1. Al5As2Sb3 (I-4m2): r²SCAN average volume per atom 26.8 Å^3/atom
2. Mg4SeTe3 (P-4m2): PET-MAD-S 1.6 (machine-learned potential) average volume per atom 31.7 Å^3/atom
3. monoclinic NaTaOCl4 (C2, monoclinic): BEEF-vdW average volume per atom 24.9 Å^3/atom
4. 4H-SiC (P63mc): r²SCAN average volume per atom 10.3 Å^3/atom [measured: SiC (R3m): volume = 10.36 Å³/atom (diffraction)]
5. YSc5AlN7 (R3m), -3% uniaxial strain along [1-100]: r²SCAN+D3(BJ) average volume per atom 11.1 Å^3/atom
6. monoclinic NaLiH4O2BrI (Pm, monoclinic): CHGNet 0.3.0 (machine-learned potential) average volume per atom 16.3 Å^3/atom
7. monoclinic Hf3TaSe6Te2 (P2/m, monoclinic): rVV10 average volume per atom 26.4 Å^3/atom
8. monoclinic ordered Cd0.6Zn0.4Se0.8Te0.2 (Cm, monoclinic), at 2 GPa: PET-MAD-S 1.6 (machine-learned potential) average volume per atom 26.4 Å^3/atom